Calculated properties

α-germanium telluride by HSE06 -> calculated direct band gap 0.733 eV
IrLaSi$_3$ (I4mm), +2% biaxial strain in the (001) plane by PET-OMat-S (machine-learned potential) -> atomic volume 18.7 Å3/atom; vs lab value: unstrained IrLaSi3 (I4mm): volume = 17.99 Å³/atom (diffraction)
perovskite potassium zinc fluoride by LDA -> atomic volume 12.6 Å3/atom; vs lab value: volume = 13.29 Å³/atom (diffraction)
Rh$_2$Ba (Fd$\bar{3}$m), on the lattice of SrRh2 by LDA -> density of states within about 0.2 eV of the Fermi energy 1.231 states/eV per atom
lanthanum oxyselenide (P$\bar{3}$m1) by BLYP -> calculated direct band gap 2.540 eV
sodium hexafluoroantimonate (Fm$\bar{3}$m), at 2.5 GPa by PBE -> atomic volume 18.1 Å3/atom; vs lab value: NaSbF6 (Fm-3m) at ambient pressure: volume = 17.13 Å³/atom (diffraction)
tetragonal BaO2 (I4/mmm), -2.4% biaxial strain in the (001) plane by r2SCAN (remark: without LO-TO splitting) -> top zone-centre optical mode 903 cm^-1; vs lab value: unstrained BaO2 (I4/mmm): highest zone-centre phonon = 843 cm⁻¹ (powder, Raman)
MoTa$_3$ (Fm$\bar{3}$m) by PBEsol -> atomic volume 17.0 Å3/atom
rock-salt calcium telluride (Fm$\bar{3}$m) by revPBE -> calculated E$_g$ 1.49 eV; vs lab value: optical gap = 4.1 eV
AlInN$_2$ (R$\bar{3}$m) by LDA -> bulk modulus B$_0$ 228 GPa
K2CaF4 (I4/mmm) by PBEsol -> atomic volume 18.3 Å3/atom
CsCl-type AuSc by PBEsol -> atomic volume 18.9 Å3/atom; vs lab value: volume = 19.14 Å³/atom (diffraction)